DFT results

* MgCdHgTe3 in P3m1, No. 156: PET-MAD-S 1.6 (machine-learned potential) lowest optical phonon at the zone centre (negative if imaginary) 13.89 cm⁻¹
* rutile tin dioxide, +1.5% (110) biaxial strain, out-of-plane dimension fixed: PBEsol lowest optical phonon at the zone centre (negative if imaginary) 122.3 cm⁻¹
* WC-type niobium nitride, biaxially strained by +1% in the (0001) plane: PBE volume 11.0 Å³/atom; vs experimental value: unstrained NbN (P-6m2): volume = 10.44 Å³/atom (diffraction)
* wurtzite beryllium sulfide: r2SCAN mean electron mass 0.42 m_e
* YScInN3 in P3m1, No. 156: LDA mean electron mass 0.45 m_e
* monoclinic nickel diphosphide, biaxially strained by +0.8% in the (100) plane: PBEsol (remark: doubtful: the k-points may have missed a band edge, or a crossing of bands) theoretical band gap 0.39 eV; vs experimental value: unstrained NiP2 (C2/c): optical gap = 0.73 eV (298 K)
* Cs2AgBiBr6 (cesium silver bismuth bromide) in Fm-3m, No. 225: HSE06@PBE theoretical band gap 2.05 eV; vs experimental value: band gap = 1.95 eV (double perovskite, diffuse reflectance)
* Cd6Se5Te in Cm, +1.5% biaxial strain in the (010) plane: r2SCAN energy relative to the unstrained cell 2.647 meV/atom, mean in-plane stress, positive in tension 1.058 GPa